| formula | symmetry | case | observed | functional | remark | result |
|---|---|---|---|---|---|---|
| Mn6Ga5Al | Cmmm | - | - | DFT (PBEsol) | without LO-TO splitting | highest phonon wavenumber at q = 0 (without LO–TO splitting) 328 1/cm |
| ZnAg2SiS4 | Pc | - | optical gap 3.28 eV | DD-RSH-CAM | - | calculated largest energy gap near the Fermi level 3.474 eV; calculated E_gap (HOMO-LUMO) 3.474 eV |
| Zr3Hf2C2N3 | Cm | neutral zirconium on the hafnium site (ZrHf) (next to 6 N), 30-atom supercell, elemental reference states | - | DFT (PBEsol) | - | defect formation enthalpy ΔHf -0.10 eV |
| NiTaGe(100) | Pnma | 9.3 Å thick film | - | DFT-LDA | - | workfunction 4.84 eV |
| Cd2NaKSb2(11-20) | P-3m1 | 9.6 Å thick film | - | r2SCAN+rVV10 | - | calculated lowest direct bandgap 0.908 eV |
| Sn2HfSe6 | P-3m1 | neutral selenium-site vacancy (VSe) (site 1 of 3), 36-atom supercell, elemental reference states | - | r2SCAN+D3(BJ)-ATM | doubtful: it includes the strain energy of another functional's geometry | defect formation enthalpy ΔHf 4.22 eV |
| In2Ti8N4SeS | Imm2 | - | - | DFT (PBEsol) | - | volume per atom 13.2 A^3/atom |
| NiB | Pnma | - | NiB (Cmcm): volume 8.02 Å³/atom (diffraction) | PET-OMat-S (machine-learned potential) | - | volume per atom 8.0 A^3/atom |